GaAl2Sb3 (space group #44), (010) surface plane, thickness t = 13.0 Å / SevenNet-0+D3(BJ) (machine-learned potential) / surface energy: 0.69 J/m2
ordered Hf0.75Zr0.25SnS4 (space group #10) / PET-MAD-S 1.6+D3(BJ) (machine-learned potential) / Hill shear modulus: 28.38 GPa / VRH Young's modulus: 70.49 GPa / highest Γ-point phonon frequency of the simulation cell: 337.2 cm^-1 / energy of mixing ΔE_mix (reference states: ZrSnS4 and HfSnS4, both in space group Imma): -0.561 meV atom⁻¹ / Poisson's ratio (Hill): 0.242 / longitudinal wave speed cL in a polycrystal: 4.142 km s⁻¹
In2MnFeO6 (space group #187) / DFT (PBE) (remark: not the ground state) / a-axis length: 3.389 Å / cell length c: 12.18 Å
wurtzite indium arsenide, (11-20) surface plane, thickness t = 8.7 Å / PBE+D3(BJ) / ionization energy: 4.99 eV [experimental value: InAs (F-43m): ionisation energy = 5.3 eV (photoemission threshold)]
α-cadmium sulfate / DFT (PBE) / computed smallest valence-to-conduction band gap at the same k-point: 3.624 eV
Ga3P2As (space group #156), (11-20) surface plane, thickness t = 5.8 Å / HSE06@PBE / computed smallest valence-to-conduction band gap at the same k-point: 1.242 eV
ordered Hf0.5Ti0.5Ge0.5Si1.5 (space group #5) / DFT (PBEsol) / formation energy: -0.57 eV/atom
ordered Sn0.75Ge0.25Se2 (space group #10), two-dimensional (2D) nanosheet, 1 ML / MACE-MPA-0+D3(BJ) (machine-learned potential) / cleavage energy Ecl: 0.39 J/m2
AlBSbAs (space group #6) / r2SCAN meta-GGA / formation energy: 0.10 eV/atom
khatyrkite (Al2Cu) / DFT (PBEsol) / volume per atom: 14.5 Å³/atom [experimental value: volume = 14.96 Å³/atom (diffraction)]
ordered Mg0.5Zn0.5O (space group #123) / vdW-DF-cx / volume per atom: 9.8 Å³/atom
ordered NbW0.5Mo1.5S3Se3 (space group #189) / rev-vdW-DF2 (remark: doubtful) / DOS within ~0.4 eV of EF: 0.336 states/eV per atom
SrBaPbF6 (space group #156) / DFT (PBEsol) / volume per atom: 17.4 Å³/atom
BiSbI6 (space group #149) / MACE-MPA-0+D3(BJ) (machine-learned potential) (remark: without LO-TO splitting) / highest Γ-point phonon frequency: 161 cm^-1
LaMnSi2 (space group Cmcm), (001) surface, 4.0 Å film / r2SCAN meta-GGA / DOS within ~0.2 eV of EF: 0.482 states/eV per atom / degree of spin polarisation around EF: -18.09 % / maximum spin magnetic moment on a single atom: 3.734 μ_B
ordered Sn0.25Ge0.625Si0.125 (space group #156), neutral Ge vacancy (site 5 of 5), 32-atom supercell at -2.4% equibiaxial strain parallel to (0001), pure elements as reservoirs / DFT (PBEsol) (remark: doubtful) / formation enthalpy: 0.87 eV
InScAl2O6 (space group P21/c), (010) surface, 7.7 Å film / DFT-LDA (remark: doubtful: it includes the strain energy of another functional's geometry) / surface energy: 1.44 J/m2
Th2AlH4 (space group #140), neutral H vacancy, 42-atom supercell / optB88-vdW / DOS within ~0.4 eV of EF: 0.325 states/eV per atom
SnBiSbTe4 (space group #160) / DFT-LDA (remark: doubtful: the gap is so narrow that the bands may be inverted) / directionally averaged hole effective mass (harmonic mean): 0.069 m_e
ordered LiAlSe0.5S1.5 (space group #6) / DFT (PBE) / computed band-gap energy: 1.57 eV
t-hafnium oxide, (100) surface plane, thickness t = 3.6 Å / DFT-LDA / ionization energy: 6.50 eV
antimony trisulfide (Sb2S3), two-dimensional (2D) nanosheet / DFT (PBEsol) / ionization energy: 6.06 eV
YInSc4Ga2N8 (space group #21) / DFT (PBE) / average bond length from In to its 6 closest atoms: 2.294 Å
Ag (space group Fm-3m), (001) surface, 10.1 Å film / DFT (PBEsol) / mean nearest-neighbour (NN) spacing: 2.842 Å / slab thickness between the outermost nuclei: 8.030 Å / minimum nearest-neighbour distance: 2.836 Å
WMoGeSi3 (space group P4mm), (110) surface, 6.8 Å film / DFT (PBEsol) / surface energy: 2.31 J/m2
PdTa2Te3Se3, two-dimensional (2D) nanosheet / DFT (PBE) (remark: doubtful) / work function Φ: 4.55 eV
monoclinic barium bismuthate (space group #12), neutral interstitial C, 30-atom supercell / DFT (PBE) / maximum atomic displacement in the host lattice: 1.052 Å
Ta (space group Im-3m), Mn substituting for Ta, 1 in 32 / DFT (PBE) / a-axis length: 3.303 Å / ⟨dNN⟩ (dopant site, 8-fold coordination): 2.765 Å / ΔV/V (per-atom volumes): -1.258 %
CuZn, (110) slab, slab thickness of about 8 Å / DFT (PBE) / DOS within ~0.2 eV of EF: 0.365 states/eV per atom
rhombohedral tungsten disulfide / PET-MAD-S 1.6+D3(BJ) (machine-learned potential) / volume per atom: 17.9 Å³/atom [experimental value: volume = 17.74 Å³/atom (diffraction)]
ordered Cs0.5K0.5HF2 (space group #97) / SevenNet-0 (machine-learned potential) / volume per atom: 17.1 Å³/atom
NbMo (space group #65), (010) surface plane, thickness t = 11.5 Å / WC (remark: doubtful: it includes the strain energy of another functional's geometry) / surface energy: 2.72 J/m2